ordered PbSn<sub>2</sub>S<sub>2</sub>Te<sub>0.5</sub>Se<sub>0.5</sub> [Cm] (2/2 SL) was studied in LDA (remark: doubtful: it includes the strain energy of another functional's geometry), where its formation energy equals -0.47 eV per atom.
Ta<sub>2</sub>Rh<sub>2</sub>CuAu [P4mm] (1/1 SL) was studied in PET-OMAD-S (machine-learned potential), where its formation energy equals -0.35 eV per atom.
Measurements on AgInTe2 (I-42d) find a formation enthalpy of -115.1 kJ/mol (powder, 298 K, solid-state EMF at 420-489 K). Within r²SCAN+rVV10, silver indium telluride [Pmn2<sub>1</sub>] is found to have a formation energy of -0.27 eV per atom.
Rb2CuAuC4 [P4/mmm] (1 + 1 superlattice) was studied in PET-MAD-S 1.6 (machine-learned potential), where its formation energy equals 0.13 eV per atom.
Within r²SCAN+D3(BJ), 3R-NbSe2 [R3m] is found to have a formation energy of -0.98 eV per atom.
Zr<sub>2</sub>PdAuGa<sub>2</sub> [P-3m1] (2/2 SL) was studied in PBEsol, where its formation energy equals -0.72 eV per atom.
Within HSE06, ordered Ba<sub>0.5</sub>Sr<sub>0.5</sub>PbBr [R-3m] (2/2 SL) (remark: doubtful: it includes the strain energy of another functional's geometry) is found to have a formation energy of -1.40 eV per atom.
Within r²SCAN, ordered Ta<sub>0.5</sub>Nb<sub>0.5</sub>Zn<sub>2</sub>Tl [P4/mmm] (1/1 SL) is found to have a formation energy of 0.15 eV per atom.
Within r²SCAN, In2Cu5Ir5 [P2/m] (1 + 1 superlattice) is found to have a formation energy of 0.32 eV per atom.
Within rSCAN, Sr2AgPdAu8 [P-6m2] (1 + 1 superlattice) (remark: doubtful: it includes the strain energy of another functional's geometry) is found to have a formation energy of -0.47 eV per atom.
Ta<sub>3</sub>FeNi [Cmmm] (1/1 SL) was studied in PBEsol, where its formation energy equals -0.06 eV per atom.
Ni4BC [P-6m2] (1 + 1 superlattice) was studied in HSE06 (remark: doubtful: it includes the strain energy of another functional's geometry), where its formation energy equals 0.16 eV per atom.
Within r²SCAN, BaNiS<sub>3</sub> [P6<sub>3</sub>/mmc] is found to have a formation energy of -1.14 eV per atom.
Within LDA, an isolated sheet of ZrSeHI is found to have a formation energy of -1.19 eV per atom.
Within PBEsol, TiTaRe<sub>2</sub>Mo<sub>2</sub> [Imm2] (1/1 SL) is found to have a formation energy of -0.05 eV per atom.
Ni<sub>4</sub>Au [Immm] was studied in r²SCAN (remark: doubtful: it includes the strain energy of another functional's geometry), where its formation energy equals 0.09 eV per atom.